DFT results

* PaMnSi<sub>2</sub> [Cmcm, orthorhombic]: r2SCAN+rVV10 modulus of elasticity in shear 74 GPa, Young's modulus (Y) 185 GPa
* La2Pt4B [P21/m]: PBEsol modulus of elasticity in shear 29 GPa, Young's modulus (Y) 80 GPa
* HoAsSe [Pnma, orthorhombic]: r2SCAN+rVV10 modulus of elasticity in shear 58 GPa, Young's modulus (Y) 142 GPa
* cubic Laves phase CaPd<sub>2</sub>: r2SCAN modulus of elasticity in shear 40 GPa, Young's modulus (Y) 106 GPa
* SrPd3O4 [Pm-3n]: r2SCAN modulus of elasticity in shear 71 GPa, Young's modulus (Y) 187 GPa
* V<sub>2</sub>ReOs [Fm-3m, cubic]: r2SCAN modulus of elasticity in shear 159 GPa, Young's modulus (Y) 406 GPa
* CaGd<sub>2</sub>BeO<sub>5</sub> [Pna2<sub>1</sub>, orthorhombic]: r2SCAN modulus of elasticity in shear 83 GPa, Young's modulus (Y) 213 GPa
* Cr<sub>2</sub>TaO<sub>6</sub> [P4<sub>2</sub>/mnm, tetragonal]: r2SCAN modulus of elasticity in shear 119 GPa, Young's modulus (Y) 308 GPa
* Ag<sub>8</sub>Cd<sub>16</sub>Al<sub>7</sub>HfO<sub>32</sub> [I-42m, tetragonal]: r2SCAN modulus of elasticity in shear 20 GPa, Young's modulus (Y) 56 GPa
* B2 FeRh [Pm-3m]: r2SCAN modulus of elasticity in shear 86 GPa, Young's modulus (Y) 227 GPa [measured: Young's modulus 170 GPa (measured Young's modulus)]
* Y<sub>5</sub>CS<sub>4</sub> [I4/m, tetragonal]: PBEsol modulus of elasticity in shear 66 GPa, Young's modulus (Y) 163 GPa
* Mg<sub>2</sub>MnGa<sub>3</sub> [Cmcm, orthorhombic]: r2SCAN modulus of elasticity in shear 41 GPa, Young's modulus (Y) 102 GPa
* CaPd3Au2 [P6/mmm]: r2SCAN modulus of elasticity in shear 46 GPa, Young's modulus (Y) 123 GPa
* Ho2Hf2O7 [Fd-3m]: r2SCAN modulus of elasticity in shear 105 GPa, Young's modulus (Y) 266 GPa
* Cs<sub>2</sub>Li<sub>3</sub>GaO<sub>4</sub> [Ibam, orthorhombic]: r2SCAN modulus of elasticity in shear 28 GPa, Young's modulus (Y) 71 GPa
* Y<sub>3</sub>HgSe<sub>2</sub> [Immm, orthorhombic]: r2SCAN+rVV10 modulus of elasticity in shear 41 GPa, Young's modulus (Y) 105 GPa
* CdV2O6 [Pnma]: r2SCAN modulus of elasticity in shear 37 GPa, Young's modulus (Y) 100 GPa
* Sc<sub>2</sub>Ir<sub>5</sub>BeB<sub>2</sub> [P4/mbm, tetragonal]: r2SCAN modulus of elasticity in shear 132 GPa, Young's modulus (Y) 337 GPa
* Co<sub>5</sub>Pt<sub>7</sub> [Cm, monoclinic]: r2SCAN modulus of elasticity in shear 86 GPa, Young's modulus (Y) 229 GPa
* Cd<sub>15</sub>TaO<sub>8</sub>Te<sub>8</sub> [P1, triclinic]: r2SCAN modulus of elasticity in shear 13 GPa, Young's modulus (Y) 35 GPa
* Ba<sub>4</sub>Nb<sub>2</sub>WO<sub>12</sub> [R3m, rhombohedral]: r2SCAN modulus of elasticity in shear 62 GPa, Young's modulus (Y) 158 GPa
* Nb<sub>6</sub>PtCu [Pm-3, cubic]: r2SCAN modulus of elasticity in shear 83 GPa, Young's modulus (Y) 218 GPa
* Ta<sub>5</sub>Ru<sub>6</sub>Rh [Immm, orthorhombic]: PBEsol modulus of elasticity in shear 101 GPa, Young's modulus (Y) 271 GPa
* CuAs<sub>2</sub>O<sub>6</sub> [C2/m, monoclinic]: r2SCAN+U+rVV10 modulus of elasticity in shear 51 GPa, Young's modulus (Y) 139 GPa